{"compound": "boron suboxide (B₆O)", "space_group": "R3̄m", "method": "DFT (PBEsol)", "energy of formation [eV/atom]": -0.72}
{"compound": "Ag2 Hf1 O5 Si1", "space_group": "P2₁/c", "method": "r2SCAN+rVV10", "energy of formation [eV/atom]": -2.35}
{"compound": "Fe6 Mn1 Si1", "space_group": "Cmmm", "method": "r2SCAN meta-GGA", "shear modulus [GPa]": 69, "Young's modulus [GPa]": 181}
{"compound": "AlB2-type chromium diboride", "method": "r2SCAN meta-GGA", "largest atomic moment [μB]": 1.91, "magnetisation [T]": 0.00, "size of the spin polarisation at Fermi level [%]": 0.00, "lead of parallel spins over the best other order [meV per magnetic atom]": -28, "lab value": "ordered moment = 0.5 μB (hexagonal C32 (AlB2-type), single crystal, for Cr, neutron scattering)"}